Simulation summary

Task: estimate the SOGGA result for a neutral Si vacancy (site 7 of 8) in SnSi8C (space group P1) (30-atom cell, from the pure elements) (remark: doubtful: it includes the strain energy of another functional's geometry).
Answer: formation energy 3.06 eV

Task: estimate the HSE result for a (100)-oriented surface of SrAu2Al2 (space group P4/nmm, no. 129) (slab thickness = 8.9 Å) (remark: doubtful: it includes the strain energy of another functional's geometry).
Answer: surface energy 0.95 J/m²

Task: estimate the r²SCAN result for a neutral missing mercury atom (v_{Hg}) in mercury tetraborate (space group Pmn21, no. 31) (cell size N_atoms = 48).
Answer: net spin moment of the cell 2 μB and largest spin moment on one atom 0.346 μB

Q: What does r2SCAN+SOC give for Sn substituting for Pd (next to 6 Al and 7 Pd) in Pd5Al3 (space group Pbam) (1 in 20)?
A: The substitution energy is 2.25 eV.

Task: estimate the HSE result for a nitrogen dopant on a carbon site (N_{C}) (site 2 of 2) in Ti4GaC3 (space group P63/mmc, no. 194) (dopant: N, 16.7%).
Answer: density of states within about 0.4 eV of the Fermi level 0.242 states/eV per atom

Q: What does r²SCAN give for a (10-11)-cut slab of strontia (t ≈ 15 Å, outermost O atoms replaced with S)?
A: The electron affinity is 5.20 eV.

Q: What does RPA@PBEsol give for Mn4Al3Zn (space group Im-3m, no. 229) (remark: doubtful: it includes the strain energy of another functional's geometry)?
A: The energy of mixing from MnAl and MnZn in the Pm-3m structure is 22.37 meV/atom.

Q: What does HSE give for the (100) surface of MgPtPd4 (space group Cmmm) (7.8 Å film)?
A: The density of states within about 0.2 eV of the Fermi level is 0.652 states/eV per atom.

Q: What does GGA-PBEsol give for ordered Mg0.8Zn0.2Y (space group P4/mmm, no. 123)?
A: The bulk modulus is 47 GPa.

Task: estimate the HSEsol result for Ti2NbCo3 (space group Imma, no. 74).
Answer: density of states within about 0.4 eV of the Fermi level 0.362 states/eV per atom

Task: estimate the rVV10 result for a chlorine dopant on a sulfur site (Cl_{S}) (site 3 of 7) in TaW3S7Te (space group P1, no. 1) (substituted fraction x = 1/14).
Answer: density of states within about 0.4 eV of the Fermi level 0.238 states/eV per atom

Q: What does r2SCAN+D4 give for a 2D slab of PH4I (space group P4/nmm, no. 129) (layer count 1)?
A: The ionization potential is 6.38 eV.

Q: What does DFT-LDA give for a 2D slab of TaSnSe4 (space group C2/m, no. 12) (layer count 1) (remark: doubtful)?
A: The work function is 5.54 eV.

Q: What does HSEsol give for a neutral missing yttrium atom (v_{Y}) (3-fold site) in Y3Si (space group Pnma, no. 62) (cell size N_atoms = 32)?
A: The density of states within about 0.4 eV of the Fermi level is 0.847 states/eV per atom.

Task: estimate the SOGGA11 result for Pb substituting for In in Cu5In (space group P-62m) (1 in 6) (remark: doubtful: it includes the strain energy of another functional's geometry).
Answer: substitution energy 0.48 eV

Q: What does GGA-PBEsol give for Na3ErCl6 (space group P21/c, no. 14)?
A: The lattice constant a is 6.731 Å, the lattice constant b is 7.250 Å, the lattice constant c is 12.01 Å, the density is 3.043 g/cm³, the mean distance to the nearest neighbour is 2.653 Å and the β of the conventional cell is 123.3 °.
In the lab, Na3ErCl6 (P21/c) shows a = 6.845, b = 7.252 Å (single crystal, single-crystal diffraction, on the paper's own axes).

Task: estimate the rVV10 result for a sheet of orthorhombic CuGeO3 (space group Pmma) (1 layer) (remark: not the ground state).
Answer: net magnetic moment 0.20 μB per atom

Task: estimate the vdW-DF-cx result for Hf2ZrS4Se2 (space group P3m1, no. 156).
Answer: theoretical widest gap near the Fermi level 0.570 eV and theoretical gap between filled and empty levels 0.570 eV

Task: estimate the HSE result for a neutral Tc vacancy in TcF2Cl2 (space group Cmmm) (30-atom cell, from the pure elements) (remark: doubtful: it includes the strain energy of another functional's geometry).
Answer: formation energy 6.93 eV

Task: estimate the GGA-PBEsol result for Ir2PtAl3 (space group P4/mmm, no. 123).
Answer: volume 13.7 Å³ per atom

Task: estimate the r²SCAN result for a (100)-oriented surface of Mg2Ir2Al (space group Immm, no. 71) (slab thickness = 5.8 Å).
Answer: work function 4.58 eV

Q: What does HSEsol give for neutral antimony on the gallium site (Sb_{Ga}) (next to 2 P and 2 Sb) in In3Ga3P2Sb4 (space group Cm, no. 8) (cell size N_atoms = 36)?
A: The density of states within about 0.4 eV of the Fermi level is 0.044 states/eV per atom.

Q: What does MS-B86bl give for a fluorine dopant on a boron site (F_{B}) in Mg2Ir5B2As (space group P4/mbm, no. 127) (substituted fraction x = 1/12)?
A: The density of states within about 0.4 eV of the Fermi level is 0.293 states/eV per atom.

Task: estimate the PBEsol+DMFT result for a (10-10)-oriented surface of VFeSb (space group P63/mmc, no. 194) (slab thickness = 11.3 Å).
Answer: theoretical band gap 0.00 eV

Q: What does HSE give for MnPdPt4 (space group C2/m, no. 12) (remark: not the ground state)?
A: The density of states within about 0.4 eV of the Fermi level is 0.629 states/eV per atom, the spin polarisation near the Fermi level is -27.56 % and the largest spin moment on one atom is 4.400 μB.

Q: What does GGA-PBEsol give for the (110) surface of In3Te (space group P4/mmm) (11.1 Å film)?
A: The theoretical band gap is 0.00 eV.

Task: estimate the r2SCAN+SOC result for a lead dopant on a silver site (Pb_{Ag}) in BeAg2SnTe4 (space group I-42m, no. 121) (substituted fraction x = 1/8) (remark: doubtful: the average over energy may be far from the value at the Fermi level itself, and can even change the other way).
Answer: density of states within about 0.4 eV of the Fermi level 0.227 states/eV per atom

Task: estimate the MGGAC result for a sulfur dopant on a chlorine site (S_{Cl}) in Cs2OsO2Cl4 (space group I4/mmm, no. 139) (dopant: S, 25%).
Answer: net spin moment of the cell 0.999 μB and largest spin moment on one atom 0.423 μB

Task: estimate the r²SCAN result for a (001)-oriented surface of TeSe (space group P212121, no. 19) (slab thickness = 11.2 Å).
Answer: ionization potential 4.83 eV

Task: estimate the HSE06+D3(BJ) result for a sheet of kermesite (Sb2OS2) (space group P-1) (1 layer).
Answer: electron affinity 3.10 eV

Q: What does GGA-PBEsol give for a neutral Sb vacancy (site 3 of 4) in In4AlPSb4 (space group R3m) (30-atom cell)?
A: The density of states within about 0.4 eV of the Fermi level is 0.160 states/eV per atom.

Task: estimate the HSE result for a (110)-oriented surface of double perovskite barium holmium niobate (slab thickness = 8.9 Å).
Answer: ionization potential 5.66 eV